Calculations on C18Br2F10N2S2 (space group P21/c) with rVV10 yield a volume of 13.8 Å³ per atom. Measurements on C18Br2F10N2S2 (P21/c) find a volume of 14.10 Å³/atom (110 K, diffraction).
With SevenNet-l3i5 (machine-learned potential), we obtain for Ba2HgSbBi (space group Cmc2_1) (under biaxial strain of -1.5% in the (001) plane) a volume of 40.4 Å³ per atom.
Calculations on MnI3 (space group P63/mcm) with rev-vdW-DF2 yield a volume of 33.5 Å³ per atom.
Calculations on LaNa2BiS4 (space group P-1) (-1% [001] uniaxial strain) with DFT-PBEsol yield a volume of 24.0 Å³ per atom.
With DFT-PBEsol, we obtain for RhAu5 (space group C2/m) a volume of 16.4 Å³ per atom.
Calculations on Sr2CoGe (space group R3m) with DFT-HSE06 yield a volume of 31.2 Å³ per atom.
Calculations on Al3BN4 (space group P-6m2) with DFT-PBEsol yield a volume of 9.0 Å³ per atom.
With AM05, we obtain for RuCoCu2Al6 (space group P3m1) a volume of 14.4 Å³ per atom.
Calculations on NiAs-type TiSb (space group P63/mmc) with DFT-PBEsol yield a volume of 21.3 Å³ per atom. Experimentally, TiSb (P63/mmc) has a volume of 22.91 Å³/atom (diffraction).
Calculations on Zr3Co4Ge4 (space group Immm) with DFT-PBEsol yield a volume of 14.5 Å³ per atom.
With PET-OMat-S (machine-learned potential), we obtain for Rb2TiWN4 (space group I-4) (under biaxial strain of -1% in the (001) plane) a volume of 19.0 Å³ per atom.
With DFT-r2SCAN, we obtain for ZrMnPd6 (space group P4/mmm) a volume of 15.5 Å³ per atom.
Calculations on gamma-H4NI with HSE06+D3(BJ) yield a volume of 13.1 Å³ per atom.
With DFT-r2SCAN, we obtain for Ti3Co13 (space group P-6m2) (at 16 GPa) (remark: doubtful) a volume of 10.6 Å³ per atom.
Calculations on W4Cr9 (space group R-3m) with DFT-HSE06 yield a volume of 12.7 Å³ per atom.
Calculations on Zr2PtS6 (space group P-3m1) with rev-vdW-DF2 yield a volume of 21.0 Å³ per atom.
With DFT-PBEsol, we obtain for Sr2ScRuO6 (space group P-1) a volume of 12.5 Å³ per atom.
With DFT-PBEsol, we obtain for Fe6ZnGe (space group P4/mmm) a volume of 11.6 Å³ per atom.
With OFR2, we obtain for AgZnAsO4 (space group I-4) a volume of 14.3 Å³ per atom.
Calculations on Ba2IrN6 (space group Fm-3m) with DFT-PBEsol yield a volume of 14.1 Å³ per atom.
With SevenNet-l3i5 (machine-learned potential), we obtain for La4RuAg3 (space group Pmm2) a volume of 27.8 Å³ per atom.
With DFT-r2SCAN, we obtain for CrWN2 (space group Pmm2) a volume of 9.2 Å³ per atom.
Calculations on HfTi2VN4 (space group Cm) with MACE-MPA-0 (machine-learned potential) yield a volume of 9.9 Å³ per atom.
Calculations on Ag2CdTiSSe3 (space group Amm2) with MACE-MPA-0 (machine-learned potential) yield a volume of 27.0 Å³ per atom.
With rigid-ion Morse (force field), we obtain for SnO2 (space group Pbca) a volume of 12.4 Å³ per atom. Measurements on SnO2 (P42/mnm) find a volume of 11.92 Å³/atom (diffraction).
With DFT-PBEsol, we obtain for ZrTaSi (space group I4/mmm) a volume of 17.7 Å³ per atom.
With DFT-PBEsol, we obtain for Ni2AgIn4 (space group R-3m) a volume of 19.5 Å³ per atom.
With DFT-HSE06, we obtain for ordered CaSrSi0.5Ge0.5 (space group P-4m2) (at a pressure of 1.5 GPa) a volume of 32.8 Å³ per atom.
Calculations on Ru2NiCu5 (space group C2/m) with PET-OMat-S (machine-learned potential) yield a volume of 12.4 Å³ per atom.
Calculations on LuBiC3N6 (space group R3) (under biaxial strain of -1% in the (0001) plane) with PET-OMat-S (machine-learned potential) yield a volume of 16.4 Å³ per atom.
Calculations on KPdAu3C6N6 (space group P312) with DFT-r2SCAN yield a volume of 18.4 Å³ per atom.
With DFT-HSE06, we obtain for Ni7Cu2 (space group P-31m) (at a pressure of 8 GPa) (remark: doubtful: the cells may be in different spin or electronic states, so their differences needn't come from the stated change) a volume of 10.7 Å³ per atom.